DFT (PBEsol) run on hcp Zn finished: V/N = 14 A^3/atom [experiment: volume = 15.21 Å³/atom (diffraction)]
PBEsol+D3 run on ordered In0.8Ga0.2As(010) [Imm2, no. 44], 10.8 Å film finished: VBM depth below vacuum = 4.8 eV
DFT (PBE) run on dhcp Co [P63/mmc], (0001) surface, 6.1 Å film finished: work function φ = 5.0 eV [experiment: Co (hcp, P63/mmc): work function = 5.1 eV ((0001) face, 300 K, photoemission)]
DFT (LDA) run on hexagonal InN(11-20), 5.2 Å film finished: surface energy = 1.7 J/m^2
optB88-vdW run on ordered W0.5Mo0.5Se2 [C2/m, no. 12] (remark: doubtful: it includes the strain energy of another functional's geometry) finished: E_form = -0.6 eV per atom
HSE06@PBE run on Hf3S5Te [R3, no. 146] finished: calculated band gap = 1.4 eV
revPBE+D3(BJ) run on Ag(110) [Fm-3m, no. 225], 8.5 Å film (remark: doubtful: it includes the strain energy of another functional's geometry) finished: surface energy = 2.0 J/m^2 [experiment: Ag (Fm-3m): mean surface energy = 1.14 J/m² (crystal-vapor)]
PET-MAD-S 1.6+D3(BJ) (machine-learned potential) run on Al5PAs3Sb [R3m, no. 160] finished: lowest ω_opt(Γ) (< 0 if imaginary) = 45.60 cm⁻¹